Simulation summary

formula & space group & system & method & remark & result & observed \\
\hline
4H-ZnS & - & -1.2% uniaxial strain parallel to [11-20] & DFT-LDA & - & E_strain 0.823 meV/atom; applied uniaxial stress (σ > 0 for tension) -1.172 GPa & - \\
PuCl3 & P63/m, hexagonal & (0001) biaxial strain, ε_∥ = +4.5%, ε_⊥ = 0 & HSE06 hybrid DFT & doubtful & average DOS within approximately ±0.2 eV of the Fermi level 0.722 states/eV per atom; degree of spin polarisation around E_F 100 % & - \\
TiMo7 & Im-3m & - & r2SCAN meta-GGA & - & crystal density 9.574 g cm⁻³; average distance from each atom to its closest neighbor 2.726 Å; unit-cell edge length a 6.296 Å; average distance from the Ti site to its 8 nearest neighbors 2.726 Å & - \\
MoSi2-type Au2Al & I4/mmm & - & DFT (PBEsol) & - & frequency of the lowest Γ-point optical mode (negative values denote imaginary frequencies) 92.08 cm^-1 & - \\
TiRh3 & Pm-3m, cubic & +3% uniaxial strain parallel to [111] & PET-MAD-S 1.6 (machine-learned potential) & - & mean atomic volume 14.3 Å³ per atom & unstrained TiRh3 (Pm-3m): volume = 13.96 Å³/atom (diffraction) \\
Cd2SnPbSb4 & I-4, tetragonal & - & revTPSS & doubtful: it includes the strain energy of another functional's geometry & enthalpy of formation 0.10 eV atom⁻¹ & - \\
ordered In0.5Al0.5P & Pmn21, orthorhombic & - & vdW-DF3-opt2 & - & mean atomic volume 23.2 Å³ per atom & - \\
Bi2O2Se & I4/mmm, tetragonal & -3% equibiaxial strain in (110) & r2SCAN meta-GGA & without LO-TO splitting & highest optical phonon frequency at Γ 483 cm^-1 & - \\